First-principles data

With LDA, we obtain for VMn (space group Imma) a calculated E_g of 0.00 eV.
Calculations on Co₂Ag₂Ni (space group I4mm, tetragonal) with PBEsol+DMFT yield a calculated E_g of 0.00 eV.
With PBEsol, we obtain for SrMg2Bi2O8 (space group R-3) a calculated E_g of 0.54 eV.
With HSE06, we obtain for CsTmS₂ (space group P6₃/mmc, hexagonal) (remark: doubtful) a calculated E_g of 2.92 eV.
With HSE12s, we obtain for Sc4Ag2TlAl (space group R-3m) a calculated E_g of 0.00 eV.
With PBEsol, we obtain for Cu₂ZnO₄ (space group I4₁/a, tetragonal) (in the unit cell of Ag₂ZnO₄) a calculated E_g of 0.31 eV.
With HSE06, we obtain for La₃Mg₄Lu (space group P4/mmm, tetragonal) ((001) biaxial strain, ε = +2.25%) a calculated E_g of 0.00 eV.
Calculations on Ni₃Sn₂Sb (space group Cmcm, orthorhombic) with vdW-DF2 yield a calculated E_g of 0.00 eV.
With HSE06, we obtain for ScY₂Ga₂N₅ (space group Imm2, orthorhombic) (in the unit cell of ScIn₂Ga₂N₅) a calculated E_g of 2.49 eV.
Calculations on β1-K₂UF₆ with HISS yield a calculated E_g of 5.29 eV.
With LDA, we obtain for Ti₂CoNi (space group I4/mmm, tetragonal) (in the unit cell of Ti₂CoAl) a calculated E_g of 0.00 eV.
Calculations on hcp Co (space group P63/mmc) (-2.4% uniaxial strain along [1-100], other dimensions held) with TM yield a calculated E_g of 0.00 eV. When unstrained Co (P63/mmc) is measured, the band gap is 0 eV (a metal, no gap).